Calculated properties

Task: estimate the r²SCAN result for Rb$_2$Cd$_3$O$_4$ (C2/c).
Answer: atomic volume 18.8 Å3/atom

Q: What does r²SCAN give for YIrF$_7$ (P2$_1$/c)?
A: The atomic volume is 14.2 Å3/atom.

Task: estimate the r²SCAN result for AcAu$_3$Sc$_4$O$_{12}$ (Im$\bar{3}$).
Answer: atomic volume 12.2 Å3/atom

Q: What does r2SCAN+rVV10 give for Na$_3$PuHf$_2$Te$_6$ (C2/m)?
A: The atomic volume is 29.1 Å3/atom.

In the lab, Rh2Ge (Pnma) shows a volume of 13.73 Å³/atom (diffraction).
Task: estimate the r²SCAN result for Rh$_2$Ge (Fm$\bar{3}$m).
Answer: atomic volume 15.4 Å3/atom

Task: estimate the r²SCAN result for Ti2Zn3 (P4/m).
Answer: atomic volume 15.1 Å3/atom

Task: estimate the r²SCAN result for Sr$_2$FeScAsO$_3$ (P4/nmm).
Answer: atomic volume 16.4 Å3/atom

Experimentally, K3Cu8Se6 (C2/m) has a volume of 20.26 Å³/atom (150 K, diffraction).
Task: estimate the r²SCAN result for K$_3$Cu$_8$Se$_6$ (C2/m).
Answer: atomic volume 20.2 Å3/atom

Task: estimate the r²SCAN result for NaCaPaO$_4$ (Imma).
Answer: atomic volume 16.6 Å3/atom

Task: estimate the r2SCAN+U result for K3Pu2O5F2 (P-1).
Answer: atomic volume 17.2 Å3/atom

Task: estimate the r²SCAN result for Ba$_2$NiCu$_3$Si$_2$ (P3m1).
Answer: atomic volume 20.8 Å3/atom

Task: estimate the r²SCAN result for RaSr2In6O12 (P-6).
Answer: atomic volume 13.8 Å3/atom

Q: What does r²SCAN give for Au$_3$In$_4$ (C2/m)?
A: The atomic volume is 22.9 Å3/atom.

Q: What does r²SCAN give for Sc$_2$PtGa$_2$ (P4/mbm)?
A: The atomic volume is 17.8 Å3/atom.

Q: What does r²SCAN give for Sc$_3$Rh$_2$Ga$_9$ (Immm)?
A: The atomic volume is 16.4 Å3/atom.

Q: What does r2SCAN+rVV10 give for C2H6Cd3I6N2O2 (Pnnm)?
A: The atomic volume is 21.7 Å3/atom.

When Ce(AsO4)F (Pnma) is measured, the volume is 14.33 Å³/atom (120 K, diffraction).
Q: What does r²SCAN give for Ce(AsO$_4$)F (Pnma)?
A: The atomic volume is 14.7 Å3/atom.

Task: estimate the r²SCAN result for CaNi2As2 (P4/nmm).
Answer: atomic volume 16.2 Å3/atom

Task: estimate the r2SCAN+rVV10 result for KAg$_2$IBr$_8$ (P$\bar{1}$).
Answer: atomic volume 31.8 Å3/atom

Task: estimate the r²SCAN result for KRu(SO$_4$)$_2$ (C2/m).
Answer: atomic volume 13.7 Å3/atom

Task: estimate the r²SCAN result for SrGa$_2$Sn$_2$ (I4/mmm).
Answer: atomic volume 26.7 Å3/atom

As measured, C5H6BiCl4N (Cc) has a volume of 15.42 Å³/atom (298 K, diffraction).
Task: estimate the r2SCAN+rVV10 result for C$_5$H$_6$BiCl$_4$N (Cc).
Answer: atomic volume 15.1 Å3/atom

Task: estimate the r2SCAN+U result for Cu2Fe3PdO8 (R-3m).
Answer: atomic volume 10.8 Å3/atom

Task: estimate the r²SCAN result for Mg$_{11}$In$_9$Ga$_4$ (Cmmm).
Answer: atomic volume 21.7 Å3/atom